compound, space group, system, functional, theoretical bandgap [eV], experiment
LaYCo, Immm, at p = 2 GPa, DFT-HSE06, 0.00, -
SrCaPt2Ga, Imm2, -1.5% biaxial strain in the (010) plane, DFT-HSE06, 0.00, -
B19 MoRh, Pmma, +4.5% shear deformation between [100] and [001], DFT-HSE06, 0.00, "unstrained MoRh (phase not stated): band gap = 0 eV (a metal, no gap)"
TiAl2, P6_222, at the lattice parameters of TiSi2, DFT-HSE06, 0.00, -
KZnP, P6_3/mmc, -, DFT-HSE06, 1.71, -
ZrTe2S6, C2/m, "(001) in-plane biaxial strain of -3%, no out-of-plane cell relaxation", HSE06+D3(BJ), 0.98, -
La2Al2Se3S, Pm, -, DFT-HSE06, 1.65, -
CaZn2O3, P31m, -, SOGGA, 1.42, -
MgTa3C, Pm-3m, -, DFT-r2SCAN, 0.00, -
Na2Li2SrP2, R-3m, -, DFT-HSE06, 1.80, -
ScZrTe, P4/nmm, -, HISS, 0.00, -
monoclinic hafnium molybdate, C2/c, -, DFT-HSE06, 4.38, -
triclinic bismuth orthoniobate, -, -, DD-RSH-CAM, 4.48, "optical gap = 3.36 eV (at an unstated temperature, by diffuse reflectance, on a polycrystal)"
Sc2Ru3Sn, Cmmm, -, OFR2, 0.00, -
Al4PAs2Sb, R3m, +1% uniaxial strain along [0001], SOGGA, 0.20, -
InAlPSb, Pmm2, -, DFT-HSE06, 0.93, -